DFT results

tetragonal RuMnTa2 in P4/mmm by PET-OMat-S (machine-learned potential) => elastic constant C44 77.33 GPa, Poisson's ratio (Hill average) 0.358, longitudinal speed of sound in a polycrystal 4.927 km/s, transverse speed of sound in a polycrystal 2.316 km/s, elastic Debye temperature 313.7 K
AlTaNi2 in P4/mmm by HSE => formation energy -0.4 eV/atom
monoclinic C34H28N4 in C2/m, pressure: 1.5 GPa by LDA => volume 8 Å³/atom [experiment: C34H28N4 (C2/m) at ambient pressure: volume = 10.25 Å³/atom (296 K, diffraction)]
Mg4Pd3Au in R-3m by GGA-PBEsol => volume 16 Å³/atom
monoclinic CdLi2Te2 in P21/m by r²SCAN => theoretical smallest direct gap 0.776 eV
wolframite-type gallium tantalate by AM05 => theoretical smallest direct gap 3.593 eV
orthorhombic Ga4BPAs4 in Imm2, biaxial ε∥ = +1%, (100) plane by PET-OMAD-S (machine-learned potential) => volume 20 Å³/atom
ScVFe2C in P4/mmm by r²SCAN (remark: doubtful: a missing or small moment may come from starting with too little spin, or none) => density of states within about 0.2 eV of the Fermi level 1.090 states/eV per atom
ErZr2Ga4 in I4/mmm by r²SCAN => largest spin moment on one atom 2.876 μB
rhombohedral WY6Se12 in R-3 by B3PW91 => theoretical band gap 1.1 eV
USn in R-3m, +2.4% uniaxial strain along [0001], other dimensions held by WC (remark: doubtful) => mean Fermi velocity 2.365 10⁵ m/s
Cd3SbI3 in Pm-3m by optB88-vdW => density of states within about 0.2 eV of the Fermi level 0.328 states/eV per atom, shear modulus (Hill average) 16.63 GPa, Young's modulus (Hill average) 43.40 GPa, elastic constant C11 76.21 GPa, elastic constant C12 17.52 GPa, elastic constant C44 11.15 GPa